First-principles data

## fcc cobalt
EAM (force field) results
volume per atom: 11 Å^3/atom
observed: volume = 11.13 Å³/atom (291 K, diffraction)

## CuAu-ordered InGaP2 (space group P-4m2, No. 115)
PBE+D4 results
volume per atom: 23 Å^3/atom

## TaMoCo4 (space group P-6m2, No. 187)
PBEsol results
volume per atom: 12 Å^3/atom

## hafnium oxide (HfO2) (space group P4_2/nmc, No. 137), +1.5% (110) biaxial strain
PBE results
volume per atom: 11 Å^3/atom
observed: unstrained HfO2 (P21/c): volume = 11.53 Å³/atom (diffraction)

## Ca2Pd2Ge (space group Fdd2, No. 43), +1% (100) biaxial strain
PBEsol results
volume per atom: 21 Å^3/atom

## AuZn (space group R-3m, No. 166)
PBE+D4 results
volume per atom: 16 Å^3/atom
observed: AuZn (Pm-3m): volume = 16.23 Å³/atom (diffraction)

## MgCoO2 (space group Cm, No. 8), +0.5% (100) biaxial strain
PBE results
volume per atom: 12 Å^3/atom

## LaNdCrO4 (space group I4mm, No. 107)
PBEsol results
volume per atom: 14 Å^3/atom

## PdTe2 (space group P-3m1), at 1 GPa
PET-MAD-S 1.6 (machine-learned potential) results
volume per atom: 25 Å^3/atom
observed: PdTe2 (P-3m1) at ambient pressure: volume = 23.90 Å³/atom (113 K, diffraction)

## AuSb4 (space group Ccce)
r2SCAN results
volume per atom: 28 Å^3/atom

## hcp Li (space group P63/mmc), +2.4% biaxial strain in the (11-20) plane
SevenNet-l3i5 (machine-learned potential) results
volume per atom: 20 Å^3/atom
observed: unstrained Li (P63/mmc): volume = 21.34 Å³/atom (78 K, diffraction)

## ZrHf3O8 (space group Cmmm, No. 65)
LDA results
volume per atom: 12 Å^3/atom

## lutetium phosphate (LuPO4) (space group P6_422, No. 181)
MACE-MPA-0 (machine-learned potential) results
volume per atom: 14 Å^3/atom
observed: LuPO4 (I41/amd): volume = 11.45 Å³/atom (diffraction)

## 2H-CuGaO2 (space group P63/mmc)
PET-MAD-S 1.6 (machine-learned potential) results
volume per atom: 11 Å^3/atom
observed: CuGaO2 (R-3m): volume = 11.32 Å³/atom (diffraction)

## niobium diarsenide (NbAs2) (space group I4/mmm, No. 139)
r2SCAN results
volume per atom: 17 Å^3/atom
observed: NbAs2 (C2/m): volume = 18.01 Å³/atom (295 K, diffraction)

## Zn2SiMoO7 (space group Cm)
MACE-MPA-0 (machine-learned potential) results
volume per atom: 13 Å^3/atom

## VNbO4 (space group Cmmm), +1% biaxial strain in the (001) plane
PBEsol results
volume per atom: 11 Å^3/atom

## InB5N3Sb3 (space group C2, No. 5)
PBE+D3(BJ) results
volume per atom: 19 Å^3/atom

## NiCu5 (space group C2/m, No. 12)
SevenNet-0 (machine-learned potential) results
volume per atom: 12 Å^3/atom

## HfSnO4 (space group R-3m, No. 166)
SevenNet-l3i5 (machine-learned potential) results
volume per atom: 11 Å^3/atom

## HfNiTi2Si4 (space group P4/mmm)
PBEsol results
volume per atom: 14 Å^3/atom

## Cr4AlSnC2 (space group P-6m2, No. 187), -1.2% (0001) biaxial strain
PBEsol results
volume per atom: 11 Å^3/atom

## manganese pyrophosphate (Mn2P2O7) (space group P2_1/c, No. 14), +1.6% (001) biaxial strain
LDA results
remark: not the ground state
volume per atom: 11 Å^3/atom
observed: unstrained Mn2P2O7 (C2/m): volume = 11.45 Å³/atom (diffraction)

## Si4C3Ge (space group Amm2, No. 38)
PET-MAD-S 1.6 (machine-learned potential) results
volume per atom: 13 Å^3/atom

## Sc3Al2N5 (space group R-3m, No. 166)
PET-OMat-S (machine-learned potential) results
volume per atom: 10 Å^3/atom

## Sn2GeSiO8 (space group Pm), -0.75% biaxial strain in the (001) plane
rigid-ion Morse (force field) results
volume per atom: 10 Å^3/atom

## ScB5N6 (space group P-62m, No. 189)
PET-OMAD-S+D3(BJ) (machine-learned potential) results
volume per atom: 9 Å^3/atom

## hexagonal cadmium telluride, initial space group Cmc21
WC results
volume per atom: 34 Å^3/atom
observed: CdTe (F-43m): volume = 34.01 Å³/atom (diffraction)

## Rb2SbNbO6 (space group Fm-3m, No. 225)
PBEsol results
volume per atom: 13 Å^3/atom

## NdFe6Ga6 (space group Immm)
PBE results
volume per atom: 15 Å^3/atom

## Co2Cu2InGa (space group P-6m2, No. 187)
PET-OMat-S (machine-learned potential) results
volume per atom: 14 Å^3/atom

## Ni6In2BiSb (space group Pmm2, No. 25), +0.5% (100) biaxial strain
PBEsol results
volume per atom: 16 Å^3/atom